Simulation summary

At the DFT-PBEsol level, Ag$_{3}$Zn$_{2}$ (C2/m) shows a volume of 15.5 Å³/atom.
According to DFT-PBEsol, Ca4Zn4Si3Ge (Imm2) has a volume of 20.5 Å³/atom.
According to WC, YGe$_{3}$ (Pm-3m) (remark: doubtful) has a mean Fermi velocity of 7.381 10⁵ m/s.
At the TPSSh level, LiH (R3m) shows a volume of 7.8 Å³/atom. In the lab, LiH (Fm-3m) shows a volume of 8.16 Å³/atom (diffraction).